Simulation summary

trigonal HgTe (mercury telluride) (space group P3221) | r2SCAN+rVV10 | G-modulus: 14.0 GPa | modulus of elasticity: 35.8 GPa | lateral contraction ratio ν: 0.28 | density: 8.84 g/cm³ | bulk modulus: 26.3 GPa | universal anisotropy factor A_U: 2.1 [measured: HgTe (F-43m): shear modulus = 14.7 GPa, Young's modulus = 39.4 GPa (290 K, Hill average from single-crystal stiffnesses), Poisson's ratio = 0.344 (isotropic average of measured elastic constants), density = 8.079 g/cm³ (single crystal, 290 K); HgTe (zincblende, F-43m): bulk modulus = 43 GPa]